formula, space group, system, experimental value, theory, result
Al5 Cu1, P3̄m1, "neutral V_Al defect (site 2 of 5), 48-atom supercell", -, LDA, DOS within ~0.4 eV of E_F 0.376 states/eV per atom
hexagonal-diamond Ge(112̄0) surface, -, "H-passivated thin film, t = 4.0 Å", -, GGA-PBEsol, conduction band minimum below the vacuum level 2.71 eV
In, Im-3m, -, In (I4/mmm): volume 26.02 Å³/atom (diffraction), SevenNet-0 (machine-learned potential), volume 27.8 Å^3/atom
Si3 Sn1(100) surface, P2/m, "H-passivated thin film, t = 22.8 Å", -, r²SCAN, theoretical band-gap energy 0.48 eV